{"compound": "β-CuBr", "space_group": "P6_3mc", "method": "r2SCAN+rVV10", "shear modulus μ [GPa]": 11, "Young's modulus (Y) [GPa]": 31}
{"compound": "orthorhombic Ca2YF7", "space_group": "Immm", "method": "r2SCAN", "shear modulus μ [GPa]": 48, "Young's modulus (Y) [GPa]": 124}
{"compound": "full-Heusler TmNi2Sn", "method": "PBE", "shear modulus μ [GPa]": 35.5, "Young's modulus (Y) [GPa]": 97}
{"compound": "hexagonal Ti3SnV2S4", "space_group": "P-6m2", "method": "PBE", "shear modulus μ [GPa]": 85, "Young's modulus (Y) [GPa]": 209}
{"compound": "Tb3Hf2B10", "space_group": "P6/mmm", "method": "PBE", "shear modulus μ [GPa]": 182.7, "Young's modulus (Y) [GPa]": 417}
{"compound": "orthorhombic CrSi2", "space_group": "Fddd", "method": "r2SCAN", "shear modulus μ [GPa]": 155.9, "Young's modulus (Y) [GPa]": 377, "experimental value": "CrSi2 (P6222): shear modulus = 153.3 GPa (single crystal), Young's modulus = 347 GPa"}
{"compound": "tetragonal LaCo2Ge2", "space_group": "I4/mmm", "method": "r2SCAN", "shear modulus μ [GPa]": 65, "Young's modulus (Y) [GPa]": 160}
{"compound": "A15 Nb3Pb", "space_group": "Pm-3n", "method": "PBE", "shear modulus μ [GPa]": 19, "Young's modulus (Y) [GPa]": 54}
{"compound": "ScPdP", "space_group": "Pnma", "method": "r2SCAN", "shear modulus μ [GPa]": 75, "Young's modulus (Y) [GPa]": 193}
{"compound": "orthorhombic CaPtHg2", "space_group": "Cmcm", "method": "r2SCAN", "shear modulus μ [GPa]": 20, "Young's modulus (Y) [GPa]": 55}
{"compound": "hexagonal NaPt3B2", "space_group": "P6/mmm", "method": "r2SCAN", "shear modulus μ [GPa]": 33, "Young's modulus (Y) [GPa]": 93}
{"compound": "rhombohedral YTaNb3N5", "space_group": "R-3m", "method": "r2SCAN", "shear modulus μ [GPa]": 206, "Young's modulus (Y) [GPa]": 502}